Calculated properties

Compound & Space group & System & Method & Result & experiment \\
\hline
MoNi$_2$ & Cmcm, #63 & at the lattice parameters of MoRh$_2$ & r2SCAN meta-GGA & min. optical phonon freq. at Γ (imag. as negative) 72.33 cm⁻¹ & - \\
GeSiO4 & Cmmm & - & r2SCAN meta-GGA & length of lattice vector a 6.047 Å; b 6.112 Å; length of lattice vector c 2.776 Å; theoretical density 5.332 g/cm3; average distance from each atom to its closest neighbor 1.804 Å & - \\
INaPbSe & R3m, #160 & - & rMS-RPBEl & calculated direct band gap 2.427 eV & - \\
CdMn$_2$Si & P4/mmm, #123 & - & PET-OMat-S (machine-learned potential) & E$_{form}$ -0.03 eV per atom & - \\
P$_4$ScY$_4$Zr$_3$ & C2/m, #12 & - & r2SCAN meta-GGA & theoretical density 5.298 g/cm3; average distance from each atom to its closest neighbor 2.870 Å; length of lattice vector a 5.683 Å; b 15.51 Å; length of lattice vector c 5.678 Å; β (conventional cell) 90.31 deg & - \\
AlCu & Cm, #8 & - & DFT (PBEsol) & average volume per atom 13.1 Å^3/atom & AlCu (C2/m): volume = 14.03 Å³/atom (diffraction) \\
LiCaAs & P63/mmc & - & DFT (PBEsol) & calculated direct band gap 1.268 eV & - \\
Al$_4$CdRu$_3$ & Pmmm, #47 & - & PET-MAD-S 1.6 (machine-learned potential) & bulk modulus 165 GPa & - \\